formula & space group & method & remark & result & measured \\
\hline
Zr2TiSe6 & C2/m & GW (G0W0@HSE06) & - & theoretical minimum direct band gap 1.00 eV; quasiparticle weight at the valence band maximum 0.77; Z_CBM 0.74; theoretical band gap with SOC 0.77 eV; theoretical direct gap E_g,dir with spin-orbit coupling included 0.84 eV & - \\
Cu₂ZnIn₂S₅ & No. 8 & hybrid DFT (HSE06) & - & theoretical minimum direct band gap 1.16 eV; theoretical band gap with SOC 1.15 eV & - \\
GdIG (Gd₃Fe₅O₁₂) & - & hybrid DFT (HSE06) & - & theoretical minimum direct band gap 3.23 eV & - \\
K2MnBr4Cl2 & C2/m & hybrid DFT (HSE06) & - & theoretical minimum direct band gap 1.43 eV & - \\
Li3MnF5 & P-1 & hybrid DFT (HSE06) & - & theoretical minimum direct band gap 5.80 eV & - \\
K2NaAlO3 & Cmme & hybrid DFT (HSE06) & - & theoretical minimum direct band gap 4.90 eV; theoretical band gap with SOC 4.76 eV & - \\
Nd₂Si₂O₇ & No. 14 & hybrid DFT (HSE06) & 4f levels left out & theoretical minimum direct band gap 6.37 eV & - \\
MnNpTiO₆ & No. 163 & hybrid DFT (HSE06) & - & theoretical minimum direct band gap 2.75 eV & - \\
NaCaDyF₆ & No. 143 & hybrid DFT (HSE06) & 4f levels left out & theoretical minimum direct band gap 9.92 eV & - \\
UOBr₃ & No. 12 & hybrid DFT (HSE06) & - & theoretical minimum direct band gap 2.64 eV & - \\
RbTl2InCl6 & R-3 & hybrid DFT (HSE06) & - & theoretical minimum direct band gap 4.94 eV; theoretical band gap with SOC 4.73 eV; theoretical direct gap E_g,dir with spin-orbit coupling included 4.73 eV & - \\
TaICl₃ & No. 71 & r2SCAN+rVV10 & - & theoretical minimum direct band gap 1.45 eV; theoretical band gap with SOC 1.38 eV & - \\
CsLuTe₂ & No. 194 & r2SCAN+rVV10 & - & theoretical minimum direct band gap 2.26 eV; theoretical band gap with SOC 1.28 eV & - \\
Cs₂GaVCl₆ & No. 225 & hybrid DFT (HSE06) & - & theoretical minimum direct band gap 2.07 eV & - \\
Y₄Te₂SeS₄ & No. 12 & r2SCAN+rVV10 & - & theoretical minimum direct band gap 1.85 eV; theoretical band gap with SOC 1.59 eV & - \\
Ra₂YbAmO₆ & No. 225 & DFT (r2SCAN) & - & theoretical minimum direct band gap 0.54 eV & - \\
Ca2CoNbO6 & P21/c & hybrid DFT (HSE06) & - & theoretical minimum direct band gap 3.61 eV; theoretical band gap with SOC 3.55 eV & - \\
La₂CrTaN₅ & No. 4 & hybrid DFT (HSE06) & - & theoretical minimum direct band gap 1.16 eV & - \\
TiVO4 & P21/c & hybrid DFT (HSE06) & - & theoretical minimum direct band gap 2.39 eV & - \\
Li₆Cr₂O₇ & No. 2 & r2SCAN+U & - & theoretical minimum direct band gap 1.09 eV & - \\
BaV(SO4)2 & R-3 & hybrid DFT (HSE06) & - & theoretical minimum direct band gap 4.79 eV & - \\
CsTl2PbCl5 & Immm & hybrid DFT (HSE06) & - & theoretical minimum direct band gap 3.48 eV; theoretical band gap with SOC 2.81 eV; theoretical direct gap E_g,dir with spin-orbit coupling included 2.81 eV & - \\
Ba₃AgNb₂O₉ & No. 12 & DFT (r2SCAN) & - & theoretical minimum direct band gap 0.92 eV & - \\
Sr₂FeSbO₆ & No. 2 & hybrid DFT (HSE06) & - & theoretical minimum direct band gap 3.56 eV; theoretical band gap with SOC 3.48 eV & - \\
Re2O4Cl5 & P-1 & hybrid DFT (HSE06) & - & theoretical minimum direct band gap 2.29 eV & - \\
Hf₂TeS₆ & No. 12 & hybrid DFT (HSE06) & - & theoretical minimum direct band gap 1.96 eV; theoretical band gap with SOC 1.75 eV; theoretical direct gap E_g,dir with spin-orbit coupling included 1.96 eV & - \\
RbTl₂RuF₈ & No. 10 & hybrid DFT (HSE06) & - & theoretical minimum direct band gap 1.15 eV & - \\
Na2Cr2TiS6 & C2/m & hybrid DFT (HSE06) & - & theoretical minimum direct band gap 1.86 eV & - \\
SrLaAuTe₃ & No. 62 & hybrid DFT (HSE06) & - & theoretical minimum direct band gap 1.41 eV; theoretical band gap with SOC 1.20 eV; theoretical direct gap E_g,dir with spin-orbit coupling included 1.20 eV & - \\
NiCr₂Ti₃(PO₄)₆ & No. 1 & r2SCAN+U & - & theoretical minimum direct band gap 0.67 eV & - \\
Pb₅SnS₆ & No. 12 & r2SCAN+rVV10 & - & theoretical minimum direct band gap 0.30 eV; theoretical band gap with SOC 0.00 eV & - \\
moganite (SiO2) & C2/c & hybrid DFT (HSE06) & - & theoretical minimum direct band gap 7.96 eV; theoretical band gap with SOC 7.77 eV & SiO2 (P42/mnm): optical gap = 8.75 eV (single crystal, 290 K, optical absorption threshold); SiO2 (phase not stated): band gap = 8.8 eV \\